DFT results

Crystal, Symmetry, Case, Functional, Total EPC strength, observed
cubic Tm4PtAl, "F-43m, #216", -, linear response in r2SCAN, 0.62, -
orthorhombic TmTa4B10, "Cmmm, #65", -, linear response in r2SCAN, 0.54, -
trigonal Ti2NbC3, "P-3m1, #164", -, linear response in r2SCAN, 0.50, -
hexagonal Ta2V3Ge, "P63/mmc, #194", -, linear response in r2SCAN, 0.97, -
rhombohedral CaNb2CN2, "R-3m, #166", -, linear response in r2SCAN, 0.31, -
tetragonal pentaniobium trisilicide, "I4/mcm, #140", spin-orbit: if heavy, linear response in r2SCAN, 0.31, -
Pd2B, Pnnm, spin-orbit: if heavy, linear response in r2SCAN, 0.33, -
tetragonal Mg4In, "I4/m, #87", -, linear response in r2SCAN, 0.36, -
tetragonal ScTi4N5, "I4/m, #87", spin-orbit: if heavy, linear response in r2SCAN, 0.70, -
tetragonal NiCuSi4, "P4/mmm, #123", spin-orbit: if heavy, linear response in r2SCAN, 0.62, -
rhombohedral ScV2MoC3H, "R3m, #160", -, linear response in r2SCAN, 1.01, -
tetragonal Tc5Si3, "I4/mcm, #140", spin-orbit: if heavy, linear response in r2SCAN, 1.04, -
tetragonal HoRh4B4, "P42/nmc, #137", -, linear response in r2SCAN, 1.09, -
tetragonal PdBe2, "I4/mmm, #139", spin-orbit: if heavy, linear response in r2SCAN, 0.57, -
β-niobium hemicarbide, -, -, linear response in r2SCAN, 0.33, -
cubic ordered Ga0.25Al0.75, "Pm-3m, #221", spin-orbit: if heavy, linear response in r2SCAN, 0.53, -
tetragonal PdCdAs, "I4/mmm, #139", -, linear response in r2SCAN, 0.35, -
Mg3InB4, P-6m2, spin-orbit: if heavy, linear response in r2SCAN, 0.39, -
tetragonal ScZrNi4B4C2, "P4mm, #99", spin-orbit: if heavy, linear response in r2SCAN, 0.71, -
rhombohedral Al2B3, "R-3m, #166", spin-orbit: if heavy, linear response in r2SCAN, 0.55, -
Zr7N8, Fm-3m, spin-orbit: if heavy, linear response in r2SCAN, 0.53, -
NaCl-type scandium monosulphide, -, -, linear response in PBEsol, 0.72, "electron–phonon coupling constant = 0.61 (rocksalt, ceramic, by McMillan's formula, specific heat with McMillan formula)"
orthorhombic V2RuSi, "Ama2, #40", -, linear response in PBEsol, 0.37, -
Mg3B4O, P3m1, -, linear response in r2SCAN, 0.79, -
tetragonal argentic oxide, "P42/mmc, #131", spin-orbit: if heavy, linear response in r2SCAN, 1.01, -
monoclinic Y2PaRu2, "C2/c, #15", -, linear response in r2SCAN, 1.32, -
rhombohedral LiPdH3, "R-3c, #167", spin-orbit: if heavy, linear response in r2SCAN, 0.52, -
trigonal Nb6MoB8C3, "P-3m1, #164", -, linear response in r2SCAN, 0.73, -
tetragonal HfTa2Nb4, "I4/mmm, #139", -, linear response in r2SCAN, 1.73, -
monoclinic ZrNb2C3, "C2/m, #12", -, linear response in r2SCAN, 0.72, -
ZrAs, Fm-3m, -, linear response in r2SCAN, 0.91, -
tetragonal niobium diboride, "I41/amd, #141", spin-orbit: if heavy, linear response in r2SCAN, 0.69, "NbB2 (P6/mmm): electron–phonon coupling constant = 0.36 (polycrystal, by McMillan's formula, McMillan formula from calorimetric Tc and Debye temperature)"